Computed values

compound  symmetry  system  method  remark  result  lab value
InSb2O4Br  P4/mmm  neutral O vacancy, 32-atom cell  GGA-PBEsol  -  theoretical widest band gap in the vicinity of the Fermi level 0.492 eV; theoretical HOMO-LUMO energy gap ΔEHL 0.434 eV  -
ZrSiC2  P3m1  neutral Si-site vacancy, supercell size: 36 atoms  GGA-PBEsol  -  theoretical widest band gap in the vicinity of the Fermi level 0.724 eV; theoretical HOMO-LUMO energy gap ΔEHL 0.000 eV  -
BaAg2F8  I422  Cu incorporated on the Ag sublattice, 1 of 6 replaced  r²SCAN  -  theoretical widest band gap in the vicinity of the Fermi level 1.618 eV; theoretical HOMO-LUMO energy gap ΔEHL 1.618 eV  -
MgZn2Te3  Cmc21  -  HSE  -  theoretical widest band gap in the vicinity of the Fermi level 2.438 eV; theoretical HOMO-LUMO energy gap ΔEHL 2.438 eV  -
MgVI4  R-3m  -  DSH  -  theoretical widest band gap in the vicinity of the Fermi level 4.985 eV; theoretical HOMO-LUMO energy gap ΔEHL 4.985 eV; max. atomic spin moment ms 2.860 μ_B  -
AgCl (silver chloride)  R3m  Se incorporated on the Cl sublattice (site 2 of 4), 1 of 16 replaced  DD-RSH-CAM  -  theoretical widest band gap in the vicinity of the Fermi level 2.004 eV; theoretical HOMO-LUMO energy gap ΔEHL 0.000 eV; max. atomic spin moment ms 0.430 μ_B  undoped AgCl (Fm-3m): band gap 3.2 eV (298 K)
BiNbO4 (bismuth niobate)  C2/c  Sn incorporated on the Nb sublattice, 1 of 4 replaced  GGA-PBEsol  -  theoretical widest band gap in the vicinity of the Fermi level 2.492 eV; theoretical HOMO-LUMO energy gap ΔEHL 0.000 eV  undoped BiNbO4 (phase not stated): band gap 2.6 eV
GeS2 (germanium disulfide)  I-42d  -  HSE  -  theoretical widest band gap in the vicinity of the Fermi level 3.782 eV; theoretical HOMO-LUMO energy gap ΔEHL 3.782 eV  GeS2 (amorphous, glass): optical gap 3.2 eV (approximate)
Na2PtTe2  Cmc21  -  LDA  -  theoretical widest band gap in the vicinity of the Fermi level 0.575 eV; theoretical HOMO-LUMO energy gap ΔEHL 0.575 eV  -
Ga5AlAs4Sb2  Pmm2  neutral As-site vacancy (site 2 of 4), supercell size: 24 atoms  DD-r2SCANH  -  theoretical widest band gap in the vicinity of the Fermi level 0.216 eV; theoretical HOMO-LUMO energy gap ΔEHL 0.000 eV  -
ordered In0.25Ga0.75N  Pmm2  neutral N-site vacancy (next to 2 Ga and 2 In), supercell size: 32 atoms  GGA-PBEsol  doubtful  theoretical widest band gap in the vicinity of the Fermi level 1.919 eV  In0.25Ga0.75N (alloy, wurtzite, P63mc): band gap 2.71 eV (film, spectroscopic ellipsometry)
Ba2Zn2PAsO  Cm  -  LDA  -  theoretical widest band gap in the vicinity of the Fermi level 0.694 eV; theoretical HOMO-LUMO energy gap ΔEHL 0.694 eV  -
CdHgSTe  I212121  neutral antisite Hg on the S sublattice, supercell size: 32 atoms  HSE  -  theoretical widest band gap in the vicinity of the Fermi level 0.432 eV; theoretical HOMO-LUMO energy gap ΔEHL 0.055 eV  -
Sc4Al3N7  Cm  neutral Al-site vacancy (site 3 of 3), supercell size: 42 atoms  r²SCAN  doubtful: the moment doesn't fit the electron count, so bands are partly filled on this k-mesh  theoretical widest band gap in the vicinity of the Fermi level 0.924 eV; theoretical HOMO-LUMO energy gap ΔEHL 0.000 eV  -
Ga3AlSeTe5  Cm  -  HSE  -  theoretical widest band gap in the vicinity of the Fermi level 1.241 eV; theoretical HOMO-LUMO energy gap ΔEHL 1.241 eV  -
wurtz-stannite Cu2HgSiS4  -  Cr incorporated on the Si sublattice, 1 of 4 replaced  HSE  -  theoretical widest band gap in the vicinity of the Fermi level 1.203 eV; theoretical HOMO-LUMO energy gap ΔEHL 1.203 eV; net spin magnetic moment per cell 2 μ_B; max. atomic spin moment ms 2.320 μ_B  -
wurtzite ZnSe  P63mc  Te substituting for Se, 1 in 18  DD-r2SCANH  -  theoretical widest band gap in the vicinity of the Fermi level 2.801 eV; theoretical HOMO-LUMO energy gap ΔEHL 2.801 eV  undoped ZnSe (wurtzite, P63mc): band gap 2.8 eV (0 K, direct)
InN (indium nitride)  -  Cr incorporated on the In sublattice, 1 of 24 replaced  r²SCAN  doubtful: the moment doesn't fit the electron count, so bands are partly filled on this k-mesh  theoretical widest band gap in the vicinity of the Fermi level 0.321 eV; theoretical HOMO-LUMO energy gap ΔEHL 0.000 eV  undoped InN (P63mc): band gap 0.7 eV (photoluminescence)
Be2ZnSe3  Cc  Sb incorporated on the Se sublattice (site 1 of 3), 1 of 18 replaced  HSE  -  theoretical widest band gap in the vicinity of the Fermi level 2.039 eV; theoretical HOMO-LUMO energy gap ΔEHL 0.743 eV; net spin magnetic moment per cell 1 μ_B; max. atomic spin moment ms 0.398 μ_B  -
CsFeS2O8  P-3  N substituting for O (2-fold site), 12.5% N  N12-SX  not the ground state  theoretical widest band gap in the vicinity of the Fermi level 2.844 eV; theoretical HOMO-LUMO energy gap ΔEHL 2.677 eV; net spin magnetic moment per cell 4 μ_B; max. atomic spin moment ms 2.754 μ_B  -
HfGeN2O  Cm  -  r²SCAN  -  theoretical widest band gap in the vicinity of the Fermi level 2.682 eV; theoretical HOMO-LUMO energy gap ΔEHL 2.682 eV  -
Ba2BiTaO6  C2/m  -  r²SCAN  -  theoretical widest band gap in the vicinity of the Fermi level 2.832 eV; theoretical HOMO-LUMO energy gap ΔEHL 2.832 eV  Ba2BiTaO6 (R-3): band gap 3.2 eV (film, 40 nm, optical absorption)
TaVIr2Ge2  Pm  -  r2SCAN+D3(BJ)-ATM  -  theoretical widest band gap in the vicinity of the Fermi level 0.599 eV; theoretical HOMO-LUMO energy gap ΔEHL 0.599 eV  -
MgZn5O6  P-4m2  Ni incorporated on the Zn sublattice (site 1 of 3), 1 of 20 replaced  HSE  -  theoretical widest band gap in the vicinity of the Fermi level 2.137 eV; theoretical HOMO-LUMO energy gap ΔEHL 2.137 eV; net spin magnetic moment per cell 2 μ_B; max. atomic spin moment ms 1.722 μ_B  -